{"formula": "FeWF6", "sg": "P-1, triclinic", "xc": "r2SCAN+U", "ΔE_f [eV/atom]": -2.64}
{"formula": "AgFe(CO3)2", "sg": "R-3, rhombohedral", "case": "compare: mixture", "xc": "BEEF-vdW against the same mixture", "reaction energy for formation from competing phases with the BEEF-vdW functional [meV per atom]": 49}
{"formula": "KMgAlP2", "sg": "Cccm, orthorhombic", "xc": "LAK", "magnetization M [Bohr magnetons per atom]": 0.00}
{"formula": "TaCo2Be", "sg": "Fm-3m, cubic", "xc": "DFT-r2SCAN", "maximum local moment m_max [μ_B]": 1.12, "magnetization [T]": 0.00, "magnitude of the spin polarisation of the Fermi-level density of states [%]": 0.0, "ferromagnetic stabilization energy relative to the lowest competing magnetic order [meV per magnetic atom]": -46}
{"formula": "copper(II) hexafluorotitanate", "sg": "P4/mmm, tetragonal", "xc": "DFT-HSE06", "calculated minimum vertical gap between the valence and conduction bands [eV]": 1.66, "mass per unit volume [g/cm³]": 2.82}
{"formula": "BeB2O4", "sg": "Pc, monoclinic", "xc": "DFT-r2SCAN", "shear modulus G [GPa]": 167, "Young modulus [GPa]": 396}
{"formula": "CdNiCrO4", "sg": "Imma, orthorhombic", "xc": "DFT-r2SCAN", "cell volume per atom [Å³/atom]": 11.2}
{"formula": "Cs2LiScCl6", "sg": "Fm-3m, cubic", "xc": "r2SCAN+rVV10", "energy change on hydrolysis to give HCl [eV per H₂O]": 0.31}
{"formula": "CsLiMgSn", "sg": "Pmn2_1, orthorhombic", "xc": "DFT-r2SCAN", "cell volume per atom [Å³/atom]": 35.5}
{"formula": "zinc aluminum telluride", "sg": "I-4, tetragonal", "xc": "DFT-r2SCAN", "mass per unit volume [g/cm³]": 4.81, "E_hull (compound itself excluded from the hull) [meV per atom]": -15, "energy of cohesion [eV/atom]": 3.11, "lab value": "density = 4.95 g/cm³ (defect chalcopyrite, structure assignment uncertain)"}
{"formula": "Ti3Fe9Si4", "sg": "Pm-3m, cubic", "case": "double counting: fixed, kelvin: 600", "xc": "PBEsol+DMFT at 600 K with a fixed double counting, paramagnetic", "paramagnetic DMFT band gap [eV]": 0.0, "maximum persistent local moment μ_loc (one Cartesian component, paramagnetic DMFT) [μ_B]": 2.4, "maximum instantaneous local moment along a single axis (DMFT) [μ_B]": 2.61}
{"formula": "NaNiH3", "sg": "Pm-3m, cubic", "xc": "DFT-r2SCAN", "mass per unit volume [g/cm³]": 3.60, "E_hull (compound itself excluded from the hull) [meV per atom]": -6, "energy of cohesion [eV/atom]": 2.78}
{"formula": "Li2FeOSe", "sg": "I4/mmm, tetragonal", "xc": "DFT-r2SCAN", "cell volume per atom [Å³/atom]": 12.6}
{"formula": "GdMgIn", "sg": "P-62m", "xc": "DFT-r2SCAN", "shear modulus G [GPa]": 41, "Young modulus [GPa]": 99}
{"formula": "Ba3Tm2S6", "sg": "Cmcm, orthorhombic", "xc": "DFT-HSE06", "remark": "4f moments left out", "magnetization M [Bohr magnetons per atom]": 0.00}
{"formula": "FeSiF6", "sg": "C2, monoclinic", "xc": "r2SCAN+U", "cell volume per atom [Å³/atom]": 10.9}
{"formula": "brownmillerite Sr2Fe2O5", "sg": "Ima2, orthorhombic", "xc": "r2SCAN+U+rVV10", "calculated minimum vertical gap between the valence and conduction bands [eV]": 2.26, "lab value": "Sr2Fe2O5 (Ima2): band gap = 2.0 eV (film, optical transmission edge)"}
{"formula": "ZnCrF6", "sg": "R-3, rhombohedral", "xc": "DFT-r2SCAN", "cell volume per atom [Å³/atom]": 11.9}
{"formula": "Ca2MnO3", "sg": "C2/c, monoclinic", "xc": "r2SCAN+U", "maximum local moment m_max [μ_B]": 4.29, "magnetization [T]": 0.00, "ferromagnetic stabilization energy relative to the lowest competing magnetic order [meV per magnetic atom]": -13}
{"formula": "cubic double perovskite Cs2AgFeBr6", "xc": "r2SCAN+rVV10", "magnetization M [Bohr magnetons per atom]": 0.00}
{"formula": "gallium orthoniobate", "sg": "C2/m, monoclinic", "xc": "DFT-PBE", "mass per unit volume [g/cm³]": 4.89, "E_hull (compound itself excluded from the hull) [meV per atom]": -8, "energy of cohesion [eV/atom]": 6.01}
{"formula": "A15 vanadium-gallium", "xc": "DFT-PBEsol", "mass per unit volume [g/cm³]": 7.02, "density of states at the Fermi energy [per eV per atom]": 2.04, "lab value": "density = 6.64 g/cm³ (x-ray lattice parameters)"}
{"formula": "MgFe5O8", "sg": "F-43m, cubic", "xc": "r2SCAN+U", "ΔE_f [eV/atom]": -1.85}
{"formula": "Ni8Bi8SI", "sg": "P4, tetragonal", "xc": "DFT-PBE", "mass per unit volume [g/cm³]": 9.07, "E_hull (compound itself excluded from the hull) [meV per atom]": 2, "energy of cohesion [eV/atom]": 3.63, "density of states at the Fermi energy [per eV per atom]": 0.56}